rev-vdW-DF2 predicts that Pt8TeSe7 (R3m) has a volume of 20.3 Å³ per atom.

DFT (r2SCAN) predicts that HfInN2 (P4/nmm) has a volume of 12.2 Å³ per atom.

DFT (PBEsol) gives HfTa2NbC4 (R3m) a volume of 11.2 Å³ per atom.

PET-MAD-S 1.6 (machine-learned potential) predicts that V5WRu4 (P4/mmm) has a volume of 13.6 Å³ per atom.

r2SCAN+rVV10 gives Cu2CdGeS3Se (Cm) a volume of 20.3 Å³ per atom.

DFT (PBEsol) predicts that Ba4CaMg3Ge4 (Pm) has a volume of 28.5 Å³ per atom.

MACE-MPA-0 (machine-learned potential) gives NiV2S4 (C2/m) a volume of 14.8 Å³ per atom.

DFT (PBEsol) gives Pb7S5Se2 (P-1) (remark: doubtful: it relaxed to a cell whose proportions differ from the given one's by over 8%) a volume of 26.5 Å³ per atom.

DFT (PBEsol) predicts that Y8ON5 (Cmmm) (remark: doubtful: it relaxed to a cell whose proportions differ from the given one's by over 8%) has a volume of 16.4 Å³ per atom.

N12 gives CaMgRu2O6 (P312) (remark: not the ground state) a volume of 11.9 Å³ per atom.

DFT (r2SCAN) predicts that Ti4GeSi (P4/mcc) has a volume of 15.8 Å³ per atom.

PET-MAD-S 1.6 (machine-learned potential) predicts that Zr4PdAu (P4/mmm) has a volume of 20.6 Å³ per atom.

DFT (PBEsol) predicts that Ni2AgCuAl6 (P3m1) has a volume of 14.7 Å³ per atom.

DFT (r2SCAN) gives Cu2CdSiSSe3 (Cm) a volume of 21.5 Å³ per atom.

SevenNet-l3i5 (machine-learned potential) gives Fe4Pt3Pd2 (C2/m) (remark: doubtful: it relaxed to a cell whose proportions differ from the given one's by over 8%) a volume of 14.0 Å³ per atom.

r2SCAN+rVV10 predicts that Zr2Pt2Te3Se5 (Pm) has a volume of 25.6 Å³ per atom.

DFT (r2SCAN) predicts that Pt3Ge (I4/mcm) has a volume of 15.3 Å³ per atom.

PET-OMat-S+D3(BJ) (machine-learned potential) predicts that Sr3SSe2 (P-3m1) has a volume of 29.0 Å³ per atom.

DFT (PBEsol) predicts that GaAl4P4Sb (C2) has a volume of 21.9 Å³ per atom.

CAM-B3LYP gives SrMgZnF6 (P312) a volume of 14.0 Å³ per atom.

hybrid DFT (HSE06) predicts that NiSn4Sb5 (Fmmm) has a volume of 26.5 Å³ per atom.

MEAM (force field) gives NiCu5 (P-3m1) a volume of 11.6 Å³ per atom.

MACE-MPA-0 (machine-learned potential) gives Mn3Fe2Co3 (Pmm2) a volume of 10.8 Å³ per atom.

DFT (PBEsol) gives Hf2NbWC3 (P-1) a volume of 12.7 Å³ per atom.

PET-OMat-S (machine-learned potential) predicts that Be2Zn2Te3S (Cm) has a volume of 23.8 Å³ per atom.

DFT (r2SCAN) predicts that Ta4Os3Ru (C2) has a volume of 16.1 Å³ per atom.

r2SCAN-L predicts that V3C2 (P4/mbm) has a volume of 9.3 Å³ per atom.

DFT (PBEsol) predicts that Co3PdNi2 (P4/mmm) has a volume of 11.2 Å³ per atom.

DFT (r2SCAN) predicts that Rb4GaI5 (I4) has a volume of 48.3 Å³ per atom.

MACE-MPA-0 (machine-learned potential) predicts that Sr2YTaO6 (I4/m) has a volume of 14.6 Å³ per atom. As measured, Sr2YTaO6 (P21/c) has a volume of 14.04 Å³/atom (293 K, diffraction).

DFT (PBEsol) gives rutile (TiO2) a volume of 10.3 Å³ per atom. Experiment gives TiO2 (P42/mnm) a volume of 10.41 Å³/atom (diffraction).

SevenNet-0 (machine-learned potential) predicts that BaCa2La3Ge3Sn3 (C2) has a volume of 30.4 Å³ per atom.